{"formula": "ScRhAu2", "sg": "I-4m2", "case": "point defect Pd(Au) (site 2 of 2), 1 in 16", "xc": "HSE12", "D(E) averaged from about 0.4 eV below to about 0.4 eV above EF [states/eV per atom]": 0.317}
{"formula": "Pt3Ni3Ge4", "sg": "Amm2", "xc": "TM", "D(E) averaged from about 0.4 eV below to about 0.4 eV above EF [states/eV per atom]": 0.415}
{"formula": "Fe2Co2Al7", "sg": "C2/m", "case": "point defect Pt(Fe), 1 in 6", "xc": "HSE06 hybrid DFT", "remark": "doubtful: the run may have ended in a false, metastable or unconverged electronic or spin state", "D(E) averaged from about 0.4 eV below to about 0.4 eV above EF [states/eV per atom]": 0.190, "spin polarisation of the electronic states near the Fermi level [%]": 3.50, "net μ_spin per cell [μB]": 13.02, "maximum site-projected spin moment [μB]": 2.384}
{"formula": "ZrNbSn2S8", "sg": "Pm", "xc": "r2SCAN+D3(BJ)+SOC", "D(E) averaged from about 0.4 eV below to about 0.4 eV above EF [states/eV per atom]": 0.210}
{"formula": "Mn2Fe2Pd3Ni", "sg": "F222", "xc": "HSE06 hybrid DFT", "D(E) averaged from about 0.4 eV below to about 0.4 eV above EF [states/eV per atom]": 0.317, "spin polarisation of the electronic states near the Fermi level [%]": -33.40, "maximum site-projected spin moment [μB]": 4.156}
{"formula": "Sc6P2S3O", "sg": "P-1", "xc": "DFT (PBEsol)", "D(E) averaged from about 0.4 eV below to about 0.4 eV above EF [states/eV per atom]": 0.387}
{"formula": "TaNi2Zn", "sg": "P4/mmm", "xc": "DFT (PBEsol)", "D(E) averaged from about 0.4 eV below to about 0.4 eV above EF [states/eV per atom]": 0.604, "Voigt–Reuss–Hill shear modulus [GPa]": 77.43, "Young's modulus (Voigt–Reuss–Hill average) [GPa]": 205.2, "Poisson's ratio (Hill)": 0.325, "longitudinal sound speed in the polycrystalline material [km s⁻¹]": 5.005, "aggregate shear-wave velocity VS [km s⁻¹]": 2.549}
{"formula": "Sr2PdGa10", "sg": "I4/mmm", "case": "point defect Ba(Sr), 1 in 4", "xc": "r2SCAN meta-GGA", "D(E) averaged from about 0.4 eV below to about 0.4 eV above EF [states/eV per atom]": 0.273}
{"formula": "Na2AgPbCl6", "sg": "R3", "case": "neutral point defect V(Cl) (site 1 of 2), 30-atom cell", "xc": "DFT (PBEsol)", "D(E) averaged from about 0.4 eV below to about 0.4 eV above EF [states/eV per atom]": 0.236}
{"formula": "Ca9Ag18Cd2Ga16", "sg": "C2/m", "case": "far pair", "xc": "OFR2", "D(E) averaged from about 0.4 eV below to about 0.4 eV above EF [states/eV per atom]": 0.478}
{"formula": "La7Bi3N2", "sg": "I4/mmm", "case": "neutral point defect Bi(La) (site 1 of 3), 24-atom cell", "xc": "HISS", "D(E) averaged from about 0.4 eV below to about 0.4 eV above EF [states/eV per atom]": 0.546}
{"formula": "Y2Pd5Cu5", "sg": "Pmmm", "xc": "DFT (PBEsol)", "D(E) averaged from about 0.4 eV below to about 0.4 eV above EF [states/eV per atom]": 0.332}
{"formula": "Y2PdAuAl4", "sg": "Amm2", "case": "neutral point defect Y(Al) (5-fold site), 32-atom cell", "xc": "rev-vdW-DF2", "D(E) averaged from about 0.4 eV below to about 0.4 eV above EF [states/eV per atom]": 0.379}
{"formula": "MoSi", "sg": "P4/nmm", "case": "neutral point defect Si(Mo), 32-atom cell", "xc": "r2SCAN+SOC", "D(E) averaged from about 0.4 eV below to about 0.4 eV above EF [states/eV per atom]": 0.345}
{"formula": "Ni3Au2CuSn6", "sg": "P-3m1", "case": "neutral Au vacancy, 36-atom cell", "xc": "OFR2", "D(E) averaged from about 0.4 eV below to about 0.4 eV above EF [states/eV per atom]": 0.460}
{"formula": "MnCo2Ga4", "sg": "P4/mmm", "case": "neutral Ga vacancy, 28-atom cell", "xc": "DFT (PBEsol)", "D(E) averaged from about 0.4 eV below to about 0.4 eV above EF [states/eV per atom]": 0.599, "spin polarisation of the electronic states near the Fermi level [%]": -2.50, "net μ_spin per cell [μB]": 0.979, "maximum site-projected spin moment [μB]": 2.488}
{"formula": "Rb2WClBr5", "sg": "I4mm", "case": "Se substituting for Br (site 1 of 2), 1 in 20", "xc": "r2SCAN-L", "D(E) averaged from about 0.4 eV below to about 0.4 eV above EF [states/eV per atom]": 0.726}
{"formula": "Ti3MoSi4", "sg": "Cmc21", "xc": "MS-PBEl", "D(E) averaged from about 0.4 eV below to about 0.4 eV above EF [states/eV per atom]": 0.560}
{"formula": "Ca4Cu", "sg": "P-421c", "case": "point defect Zn(Cu), 25% Zn", "xc": "SCAN+rVV10", "D(E) averaged from about 0.4 eV below to about 0.4 eV above EF [states/eV per atom]": 0.885}
{"formula": "InCuGa2O4", "sg": "P-1", "xc": "HSE06 hybrid DFT", "D(E) averaged from about 0.4 eV below to about 0.4 eV above EF [states/eV per atom]": 0.051}
{"formula": "L12 TiPt3", "sg": "Pm-3m", "xc": "LAK", "D(E) averaged from about 0.4 eV below to about 0.4 eV above EF [states/eV per atom]": 0.651}
{"formula": "CaTaNb2O8", "sg": "Cm", "xc": "r2SCAN meta-GGA", "D(E) averaged from about 0.4 eV below to about 0.4 eV above EF [states/eV per atom]": 0.263, "mixing energy relative to CaNb3O8 and CaTa3O8 in the Cm structure [meV/atom]": -5.408}
{"formula": "Ca6ZnAl", "sg": "C2/m", "case": "neutral point defect V(Ca) (13-fold site), 32-atom cell", "xc": "HSE06 hybrid DFT", "D(E) averaged from about 0.4 eV below to about 0.4 eV above EF [states/eV per atom]": 0.672}
{"formula": "Ba2ZrRhO6", "sg": "Fm-3m", "xc": "DFT (PBEsol)", "D(E) averaged from about 0.4 eV below to about 0.4 eV above EF [states/eV per atom]": 0.450, "spin polarisation of the electronic states near the Fermi level [%]": -24.66, "maximum site-projected spin moment [μB]": 0.413}
{"formula": "L12 TiIr3", "case": "vanadium on the titanium site, 1 in 8", "xc": "DFT (PBEsol)", "D(E) averaged from about 0.4 eV below to about 0.4 eV above EF [states/eV per atom]": 0.685}
{"formula": "hcp Ni", "sg": "P63/mmc", "xc": "r2SCAN-L", "D(E) averaged from about 0.4 eV below to about 0.4 eV above EF [states/eV per atom]": 1.595, "spin polarisation of the electronic states near the Fermi level [%]": -72.72, "maximum site-projected spin moment [μB]": 0.616, "expt.": "Ni (Fm-3m): ordered moment 0.62 μB (for Ni, neutron scattering)"}
{"formula": "NbSe2", "sg": "P63/mmc", "case": "Ge substituting for Nb (site 1 of 2), 1 in 12", "xc": "GFN1-xTB (tight binding)", "remark": "doubtful: it relaxed to a cell whose proportions differ from the given one's by over 8%", "D(E) averaged from about 0.4 eV below to about 0.4 eV above EF [states/eV per atom]": 1.029}
{"formula": "Ti2SnN", "sg": "P63/mmc", "case": "point defect Pb(Sn), 1 in 8", "xc": "HSE06 hybrid DFT", "D(E) averaged from about 0.4 eV below to about 0.4 eV above EF [states/eV per atom]": 0.472}
{"formula": "Sc3Ga", "sg": "Pm-3m", "case": "neutral point defect C(i), 32-atom cell", "xc": "GAM", "D(E) averaged from about 0.4 eV below to about 0.4 eV above EF [states/eV per atom]": 1.179}
{"formula": "TaSnS3Se", "sg": "P3m1", "xc": "r2SCAN+D3(BJ)-ATM", "D(E) averaged from about 0.4 eV below to about 0.4 eV above EF [states/eV per atom]": 0.287}
{"formula": "Hf3FeRh2", "sg": "P4/mmm", "xc": "r2SCAN meta-GGA", "D(E) averaged from about 0.4 eV below to about 0.4 eV above EF [states/eV per atom]": 0.651, "spin polarisation of the electronic states near the Fermi level [%]": 14.38, "maximum site-projected spin moment [μB]": 1.676}
{"formula": "Nb2V3Rh", "sg": "P63/mmc", "case": "point defect Ta(Nb), 1 in 12", "xc": "DFT (PBEsol)", "D(E) averaged from about 0.4 eV below to about 0.4 eV above EF [states/eV per atom]": 1.049}